Calculated properties

Crystal	Space group	System	Theory	Remark	Result	measured
BaSrGe$_{2}$Se$_{4}$	P2/m, #10	-	GGA-PBEsol	-	mean electron effective mass 0.22 m_e	-
Zr$_{2}$TiHfS$_{8}$	P-3m1, #164	-	rev-vdW-DF2	-	calculated smallest direct gap 0.413 eV	-
Hf$_{3}$NbSe$_{7}$Te	P3m1, #156	-	MACE-MPA-0 (machine-learned potential)	doubtful: it includes the strain energy of another functional's geometry	formation energy -1.16 eV/atom	-
Ba$_{2}$Cu$_{2}$Cd$_{2}$Te$_{5}$	P1, #1	P1 chemical order, 59% hetero-pairs	HSE	-	calculated band gap 1.47 eV	-
Sn2S3Se	P3m1	+1% biaxial strain in the (0001) plane	r²SCAN+rVV10	-	mean electron effective mass 0.37 m_e	-
anticotunnite Li$_{2}$O	-	under 4 GPa pressure	HSE06+BSE	-	binding energy of the lowest direct exciton 1.002 eV; energy of the lowest bright exciton 7.027 eV; refractive index at 589 nm with excitons 1.791	Li2O (Fm-3m) at ambient pressure: refractive index 1.644 (at 589 nm, handbook value)
Ta$_{6}$MoW$_{4}$Ni	Imm2, #44	-	HSE	-	calculated band gap 0.00 eV	-
Nb$_{2}$WAl$_{12}$	Cm, #8	-	PET-OMat-S (machine-learned potential)	-	volume 16.8 Å³/atom	-